DFT-LDA predicts that Al2W5 in R-3m has an average volume per atom of 15 Å3/atom.

DFT-LDA gives rhombohedral Si2Se3 in R-3m, no. 166 (remark: without LO-TO splitting) a highest phonon wavenumber at q = 0 (without LO–TO splitting) of 412 cm⁻¹.

BEEF-vdW gives Na2ZnCl4 in Cmmm a calculated band-gap energy of 4.0 eV.

PBEsol+D3 gives defect chalcopyrite cadmium indium telluride (at p = 4 GPa) a calculated band-gap energy of 0.8 eV. Measurements on CdIn2Te4 (I-4) at ambient pressure find a band gap of 1.27 eV (optical absorption).

PBEsol+D3(BJ)-ATM predicts that hexagonal CaCdNH in P63mc, no. 186 (remark: without LO-TO splitting) has a highest phonon wavenumber at q = 0 (without LO–TO splitting) of 1479 cm⁻¹.

GGA-PBEsol predicts that orthorhombic ordered AlAs0.25Sb0.75 in Amm2, no. 38 (at p = 2 GPa) has a softest optical mode frequency at q = 0 (negative if unstable) of 40.18 cm⁻¹, an average κ_L at 300 K of 26.28 W m-1 K-1 and a κ_l,avg (300 K, no isotope scattering) of 26.71 W m-1 K-1.

GGA-PBEsol predicts that trigonal NiAuPb2 in P-3m1, no. 164 (under biaxial strain of -1.2% in the (10-10) plane) (remark: without LO-TO splitting) has a highest phonon wavenumber at q = 0 (without LO–TO splitting) of 215 cm⁻¹.

MACE-MPA-0 (machine-learned potential) gives tetragonal FeNiSi2 in P4/mmm, no. 123 a G_H of 79.26 GPa, an isotropic Young's modulus in the Voigt–Reuss–Hill (VRH) scheme of 215.4 GPa, an elastic stiffness coefficient c11 of 393.4 GPa, an elastic stiffness coefficient c12 of 178.9 GPa, an elastic stiffness coefficient c13 of 206.1 GPa and an elastic stiffness coefficient c33 of 329.8 GPa.